Task: estimate the r2SCAN+rVV10 result for a neutral missing platinum atom (VPt) in Cu₅Pt₂Mn (No. 55) (32-atom simulation cell).
Answer: D(E) averaged from about 0.4 eV below to about 0.4 eV above EF 0.305 states/eV per atom, total magnetization of the cell 0.057 Bohr magnetons and highest spin moment of any atom 4.120 Bohr magnetons

Q: What does DFT (PBEsol) give for a neutral missing mercury atom (VHg) (site 1 of 2) in Zn₅Hg₂S₆Te (No. 160) (42-atom simulation cell) (remark: doubtful: the moment doesn't fit the electron count, so bands are partly filled on this k-mesh)?
A: The calculated max. energy gap near EF is 0.417 eV and the calculated energy separation between the highest filled and lowest empty states is 0.000 eV.

Q: What does r2SCAN+D3(BJ) give for Te₄BiAs₃Cl₄ (No. 8)?
A: The average volume per atom is 28.5 Å^3/atom.

As measured, undoped SnSr2O4 (Cmce) has an optical gap of 4.6 eV (roughly, at an unstated temperature, by optical absorption).
Task: estimate the HSE06 hybrid DFT result for substitutional chromium on the tin site (CrSn) in SnSr₂O₄ (No. 138) (1 of 4 replaced) (remark: doubtful).
Answer: calculated max. energy gap near EF 2.562 eV

Task: estimate the HSE06+D3 result for a freestanding sheet of SnSe₅ (No. 12) (2 ML).
Answer: calculated lowest direct bandgap 1.531 eV

Q: What does HISS give for CoHfSi(100) surface (No. 129) (film 9.2 angstroms in thickness)?
A: The calculated band gap is 0.00 eV.

Q: What does HSE06 hybrid DFT give for Mg5Se3STe (Cm)?
A: The calculated band gap is 2.37 eV.

Task: estimate the DFT (PBEsol) result for BaCoNiP2 (I-4m2).
Answer: average volume per atom 17.4 Å^3/atom

Task: estimate the vdW-DF-cx result for substitutional zinc on the copper site (ZnCu) in CuAsO₄ (No. 82) (1 of 4 replaced) (remark: doubtful: a missing or small moment may come from starting with too little spin, or none).
Answer: total magnetization of the cell 0.000 Bohr magnetons and highest spin moment of any atom 0.000 Bohr magnetons

Q: What does DFT (PBEsol) give for AlTl₂MgCa (No. 22)?
A: The D(E) averaged from about 0.4 eV below to about 0.4 eV above EF is 0.314 states/eV per atom.

Q: What does PET-OMat-S (machine-learned potential) give for Ru2Rh3Co5 (P3m1)?
A: The B0 is 199 GPa.

Q: What does HLE17 give for a freestanding sheet of MgCaSbI?
A: The ionization energy is 6.51 eV.

Q: What does r2SCAN meta-GGA give for the (110) surface of Pd2In (C2/m) (14.7 Å film)?
A: The D(E) averaged from about 0.2 eV below to about 0.2 eV above EF is 0.329 states/eV per atom.

Q: What does SevenNet-0 (machine-learned potential) give for Al₅NiPtBa (No. 44)?
A: The lowest zone-centre optic mode frequency (negative when imaginary) is 23.33 1/cm.

Q: What does HSE06 hybrid DFT give for Li₂Rb₃I₅(010) surface (No. 71) (film 12.2 angstroms in thickness)?
A: The ionization energy is 6.02 eV.

Q: What does r2SCAN+D3(BJ) give for Zn₃CdO₄(100) surface (No. 121) (film 11.7 angstroms in thickness) (remark: doubtful: it includes the strain energy of another functional's geometry)?
A: The E_surf is 2.24 J/m².

Task: estimate the r2SCAN meta-GGA result for substitutional bismuth on the sulfur site (BiS) (site 2 of 3) in CuLa₃SiS₇ (No. 173) (1 of 14 replaced).
Answer: ΔE_sub 4.41 eV

Q: What does DFT (PBEsol) give for a neutral native oxygen interstitial (Oᵢ) in NiTeO₄ (No. 2) (36-atom supercell, referenced to the pure elements) (remark: doubtful: it relaxed to a cell whose proportions differ from the given one's by over 8%)?
A: The ΔEf is 2.68 eV.

Q: What does r2SCAN meta-GGA give for a neutral missing fluorine atom (VF) (2-fold site) in FeRb₂F₅ (No. 123) (32-atom supercell, referenced to the pure elements) (remark: not the ground state)?
A: The ΔEf is 4.71 eV.

Q: What does r2SCAN meta-GGA give for La₄SSe₅ (No. 71)?
A: The electron effective mass m* is 0.49 m₀.

Task: estimate the DFT (PBEsol) result for NiPdGeSi(010) surface (No. 26) (film 17.8 angstroms in thickness).
Answer: E_surf 1.87 J/m²

Task: estimate the r2SCAN meta-GGA result for NiCaSb₂(100) surface (No. 129) (film 4.3 angstroms in thickness).
Answer: E_surf 0.57 J/m²

Task: estimate the EV93 result for α-HoSF.
Answer: net spin moment 1.33 μ_B/atom

Task: estimate the PET-OMat-S (machine-learned potential) result for ZnMgS₂ (No. 8).
Answer: ΔEf -1.11 eV/atom